DFT results

WC predicts that CuGeF6 [#2] has a largest on-site spin moment of 0.722 Bohr magnetons.
M06-SX gives K2FeGeTe4 [#121] (-1% uniaxial strain along [001]) a largest on-site spin moment of 3.633 Bohr magnetons, an E(ε) − E(0) of 0.776 meV/atom and a σ (uniaxial, tension positive) of -0.591 GPa.
PBEsol+SOC predicts that Ba4ZnCuO6 [#12] has a largest on-site spin moment of 0.466 Bohr magnetons and a largest orbital moment magnitude on any atom of 0.021 Bohr magnetons.
PBEsol+U gives Cs2MoOBr5 [#107] a largest on-site spin moment of 0.965 Bohr magnetons.
PBEsol+D3 gives GdCuO2 [#194] (-3% biaxial strain in the (0001) plane) a largest on-site spin moment of 6.974 Bohr magnetons.
hybrid DFT (HSE06) gives CsNdS2 [#194] (+3% biaxial strain in the (0001) plane, other dimensions held) a largest on-site spin moment of 2.997 Bohr magnetons and an average in-plane stress (tensile positive) of 2.722 GPa.
SCAN+rVV10 gives FeGa2S4 [#111] (remark: not the ground state) a largest on-site spin moment of 3.377 Bohr magnetons.
PBEsol+SOC gives LiNi [#166] (on the lattice of MgNi) a largest on-site spin moment of 0.123 Bohr magnetons and a largest orbital moment magnitude on any atom of 0.020 Bohr magnetons.
mBJ gives MnGa2Se4 [#82] (-3.6% biaxial strain in the (001) plane, other dimensions held) a largest on-site spin moment of 4.203 Bohr magnetons. In the lab, unstrained MnGa2Se4 (I-4) shows an ordered moment of 4.8 μB (for Mn, neutron powder diffraction at 4.2 and 3 K).
hybrid DFT (HSE06) predicts that NiAl2S4 [C2/m] (on the lattice of NiGa2S4) has a largest on-site spin moment of 1.576 Bohr magnetons.
hybrid DFT (HSE06) predicts that PbNi2Sn2O7 [I4/mmm] (on the lattice of BaNi2Sn2O7) has a largest on-site spin moment of 1.754 Bohr magnetons.
r2SCAN+rVV10 predicts that ZnMnF6 [#148] has a largest on-site spin moment of 2.574 Bohr magnetons.
DFT (PBEsol) gives H4CuO2Br2 [#12] (remark: not the ground state) a largest on-site spin moment of 0.565 Bohr magnetons.
r2SCAN0 predicts that Li2CrInO4 [#12] has a largest on-site spin moment of 2.897 Bohr magnetons.
WC predicts that Cu2MnZrTe4 [#42] has a largest on-site spin moment of 4.209 Bohr magnetons.
DFT (PBEsol) gives TiPtCoAl [F-43m] (remark: not the ground state) a largest on-site spin moment of 1.276 Bohr magnetons.